Calculated properties

crystal; symmetry; system; method; remark; calculated smallest direct gap [eV]; expt.
Sn2Ge2SeTe3; Cm; +1.5% uniaxial strain along [001], other dimensions held; HSE06@PBE; -; 0.745; -
AgH4GaO4; P2/m; -; LAK; -; 1.558; -
BaSrZr2O6; Fm-3m; -; WC; -; 3.230; -
Hf3Si3N8; R3; -; HSE06@PBE; -; 4.087; -
vacancy-ordered double perovskite Cs2TeCl6; Fm-3m; at 1 GPa; GW (G₀W₀@PBE); -; 4.267; -
MgZnGe2O6; R3; -; HSE06@PBE; -; 4.977; -
defect chalcopyrite HgGa2Se4; I-4; -1% biaxial strain in the (110) plane; PBEsol; -; 0.910; unstrained HgGa2Se4 (thiogallate, I-4): smallest direct gap 1.95 eV (300 K, optical)
tetragonal BaO2; I4/mmm; -; HSE06@PBE; -; 3.947; -
Pb2HfTiO6; P4mm; +1% uniaxial strain along [001]; PBE0; -; 4.691; -
CaHfO2S; P4/mmm; at 3 GPa; PBE0@PBE; -; 4.880; -
ordered Hf0.75Zr0.25O2; P1; on the lattice of ZrTi3O8; LDA+U; -; 4.175; -
TaVO5; I4mm; -; AM05; doubtful: the gap is so narrow that the bands may be crossed or inverted; 0.104; -
InGa3Se4; Cm; +1.6% biaxial strain in the (100) plane; HSE06@PBE; -; 1.019; -
InGa2BN4; Cm; at 5 GPa; PBE+D3(BJ); -; 1.121; -
2H-MoTe2; P63/mmc; +1.5% uniaxial strain along [11-20]; GLLB-SC; -; 1.302; MoTe2 (P63/mmc): smallest direct gap 1.06 eV (roughly, as the A exciton's energy, at an unstated temperature, by spectroscopic ellipsometry, on exfoliated multilayer flakes)
SiO2; Cc; +2.4% shear strain between [100] and [010]; HSE06@PBE; -; 7.429; unstrained SiO2 (P42/mnm): optical gap 8.75 eV (single crystal, 290 K, optical absorption threshold)
Sn5O6; P21/c; -; vdW-DF-cx; -; 1.791; -
GaAl2N3; P3m1; -; HSE06@PBE; -; 4.482; GaAl2N3 (alloy, P63mc): band gap 4.87 eV (film, optical transmittance and reflectance)
Sn3S5Se; -; two-dimensional (2D) nanosheet; r2SCAN; -; 1.525; -
ZnSnO2; P4mm; -; PBE+D3(BJ); -; 1.838; -
NaCl; -; on the lattice of NaBr; GW (G₀W₀@PBE); -; 7.609; unstrained NaCl (rock-salt, Fm-3m): band gap 8.5 eV (approximate)
Sc2BiAlO6; P-6m2; at 16 GPa; GW (G₀W₀@PBEsol); -; 3.045; -
Tl2InGaSe4; I-42m; +3% uniaxial strain along [001]; PBEsol; -; 0.660; -
LiAgF4; P21/c; -; PBE0@PBE; -; 4.525; -